Calculated properties

DFT-PBE gives luzonite AlGa3As4 in #215 a cell volume per atom of 23.9 Å^3/atom.
DFT (LDA) gives the point defect V_{Si}⁰ (site 3 of 4) in GeSi4C4Sn in #156 (30-atom supercell, referenced to the pure elements) (remark: doubtful: it includes the strain energy of another functional's geometry) a formation energy of 4.23 eV.
DFT-PBE predicts that Ge3SiO8 in #10 has a ΔE_f of -1.82 eV atom⁻¹.
PET-OMAD-S (machine-learned potential) gives CdZnSe2(11-20) in #156 (slab thickness = 4.2 Å) a surface energy per unit area of 0.27 J m⁻².
SevenNet-l3i5 (machine-learned potential) predicts that the point defect V_{Ti}⁰ in ZrTiH4 in #12 (24-atom supercell, referenced to the pure elements) (remark: doubtful) has a formation energy of 2.09 eV.
DFT-PBE predicts that MgSnAs2(11-20) in #160 (slab thickness = 8.7 Å) has a theoretical energy band gap of 0.56 eV.
DFT-PBE predicts that orthorhombic SrCuO2(001) (slab thickness = 8.0 Å) has an EA of 3.39 eV.
DFT-PBEsol gives TiTaSi2 in #166 a density of states N(E) averaged over approximately E_F ± 0.4 eV of 0.562 states/eV per atom.
hybrid DFT (HSE06) gives the (100) surface of CdHg4S5 in Imm2 (6.2 Å film) an EA of 4.30 eV.
PBE+D3(BJ) gives a sheet of TaWS4 in Cm (4 layers) a density of states N(E) averaged over approximately E_F ± 0.2 eV of 0.410 states/eV per atom.
PET-OMAD-S (machine-learned potential) predicts that 3C-SiC in F-43m has a cell volume per atom of 10.3 Å^3/atom. Measurements on it find a volume of 10.35 Å³/atom (diffraction).
DFT-PBEsol gives the point defect Cd_{Ga} in GaAl2N3 in #156 (site fraction 1/4) a unit-cell edge length a of 3.142 Å, a c-axis lattice parameter of 7.785 Å, an average distance from the dopant site to its 4 nearest neighbors of 2.154 Å and a relative change in volume per atom of 2.926 %.
DFT (r2SCAN) predicts that BaLi2GeS4(100) in #121 (slab thickness = 16.7 Å) has an ionisation energy of 6.36 eV.
PBE0@PBE predicts that the (110) surface of LiSi2N3 in Cmc21 (4.6 Å film) has an EA of 1.19 eV.
DFT-PBEsol gives a (001) film of RuCoSi2 (thickness of about 9 Å, with substitution of the outermost Ru by Ir) a density of states N(E) averaged over approximately E_F ± 0.2 eV of 0.578 states/eV per atom.
PET-OMAD-S (machine-learned potential) predicts that the point defect V_{C}⁰ (site 4 of 6) in GeSi5C6 in #156 (48-atom supercell, referenced to the pure elements) has a formation energy of 3.28 eV.